Simulation summary

r2SCAN+SOC run on tetragonal Ti-Nb-Mo compound TiNb4Mo5(101) slab (P4/mmm), film thickness 12.5 Å (remark: doubtful: it includes the strain energy of another functional's geometry) finished: surface energy γ = 3.0 J/m2
GGA-PBEsol run on triclinic yttrium copper phosphide (YCu3P2) (P-1) finished: electronic density of states near the Fermi level (within about 0.4 eV) = 0.250 states/eV per atom
SevenNet-0 (machine-learned potential) run on Ta3Nb2C5 (Immm), (010) surface, 4.4 Å film finished: surface energy γ = 1.3 J/m2
r²SCAN run on tetragonal Ti-V-W compound TiV5W2 (I4/mmm) finished: a-axis length = 6.120 Å, cell length c = 6.106 Å
PET-MAD-S 1.6 (machine-learned potential) run on Ag5Al6 (C2/m), Ge substituting for Al (next to 2 Ag and 10 Al), 1 in 18 finished: substitution energy E_sub = 0.5 eV
r2SCAN+D3(BJ) run on Bi2Te3 (Pnma) finished: hole conductivity effective mass (directional harmonic mean) = 0.341 m_0 [expt.: Bi2Te3 (R-3m): hole mass = 0.21 m_e (300 K)]
rev-vdW-DF2 run on orthorhombic gold gallium sulfide (AuGaS2) (Ibam) finished: incompressibility = 30 GPa
DFT-LDA run on trigonal GeS (germanium monosulfide) (P3m1), 2D sheet, 1-layer (remark: doubtful) finished: E_vac − E_CBM = 4.2 eV [expt.: GeS (Pnma): electron affinity = 4.11 eV (photoemission ionisation energy minus band gap)]
SevenNet-0 (machine-learned potential) run on monoclinic copper gold fluoride (CuAuF5) (C2/c), neutral copper vacancy, 28-atom host supercell, chemical potentials taken from the elemental phases (remark: doubtful: it includes the strain energy of another functional's geometry) finished: E_form = 3.5 eV
WC run on tetragonal hafnium ruthenium silicide (HfRu2Si2) (I4/mmm) finished: electronic density of states near the Fermi level (within about 0.2 eV) = 0.348 states/eV per atom
GGA-PBEsol run on monoclinic In-Sn compound In5Sn2 (C2/m), neutral interstitial hydrogen, In-rich limit, 28-atom supercell finished: E_form = 0.8 eV
mBEEF run on CuAl2-type Ta2Ni (I4/mcm), (100) surface, 12.3 Å film (remark: doubtful: it includes the strain energy of another functional's geometry) finished: surface energy γ = 2.8 J/m2
GGA-PBEsol run on tetragonal strontium palladium zinc germanide (SrPdZnGe2) (I-4m2), neutral interstitial helium, 25-atom host supercell, chemical potentials taken from the elemental phases finished: E_form = 1.6 eV
GGA-PBEsol run on monoclinic Ta-Mo compound TaMo10(110) slab (C2/m), film thickness 8.3 Å finished: surface energy γ = 3.5 J/m2
GGA-PBEsol run on orthorhombic Pt-Ni compound Pt3Ni4 (Immm) finished: average volume per atom = 13 Å^3/atom
PET-OMat-S (machine-learned potential) run on MnRh2Al3 (P4/mmm) finished: incompressibility = 151 GPa
MACE-MPA-0 (machine-learned potential) run on Ti3Cu2Al (P4/mmm), Ag substituting for Cu, 1 in 8 finished: substitution energy E_sub = 0.5 eV
r²SCAN run on triclinic In3ZnAsSe4 (P1), neutral interstitial argon, 36-atom host supercell, chemical potentials taken from the elemental phases finished: E_form = 2.4 eV
optB88-vdW run on rhombohedral InGeBr3(10-11) slab (R-3), film thickness 12.2 Å (remark: doubtful: it includes the strain energy of another functional's geometry) finished: surface energy γ = 0.2 J/m2
PBEsol+D3(BJ) run on SrSeO4 (P21/c), (001) surface, 6.9 Å film (remark: doubtful: it includes the strain energy of another functional's geometry) finished: surface energy γ = 0.5 J/m2
r²SCAN run on monoclinic lithium lanthanum molybdenum oxide (LiLa2MoO6) (P21/c), neutral oxygen vacancy (site 3 of 3), calculated in a cell of 40 atoms (remark: doubtful: two programs disagree under PBEsol) finished: largest atomic spin magnetic moment = 1.200 μ_B
WC run on tetragonal TiS (titanium(II) sulfide) (I41md) (remark: doubtful: it includes the strain energy of another functional's geometry) finished: formation energy = -1.7 eV atom⁻¹ [expt.: TiS (P63/mmc): formation enthalpy = -269.8 kJ/mol (thermochemical tables of Kubaschewski et al.)]
GGA-PBEsol run on tetragonal Nb-Mn-Rh compound NbMnRh6 (P4/mmm), neutral manganese vacancy, 32-atom host supercell, chemical potentials taken from the elemental phases finished: E_form = 2.5 eV
r²SCAN run on monoclinic Cu-Ru-Pt-Zn compound CuRu2PtZn (C2/c) finished: avg. distance from Cu to its 12 NNs = 2.675 Å, avg. distance from Ru to its 12 NNs = 2.681 Å